DFT results

[revPBE] Nb1 S2 Se2 W1, sheet, in-plane strain: -0.8%, biaxial (remark: doubtful): work function Φ = 5.30 eV
[Tersoff (force field)] 6H-SiC (space group P63mc, #186), under biaxial strain of +2% in the (10-10) plane: strain-induced change in total energy = 13.52 meV per atom, mean in-plane normal stress in the tension-positive convention = 10.13 GPa
[DFT (PBE)] sc As: crystallographic density Dx = 6.092 g/cc, mean nearest-neighbour (NN) spacing = 2.733 Å, a-axis length = 2.733 Å, average nearest-neighbor distance at the 6-coordinate As site = 2.733 Å [experiment: As (α, R-3m): density 5778 kg/m³ (299 K)]
[r2SCAN meta-GGA] trigonal O2 Ti1 (space group P3121, #152): mean atomic volume = 17.9 Å3/atom [experiment: O2 Ti1 (P42/mnm): volume 10.41 Å³/atom (diffraction)]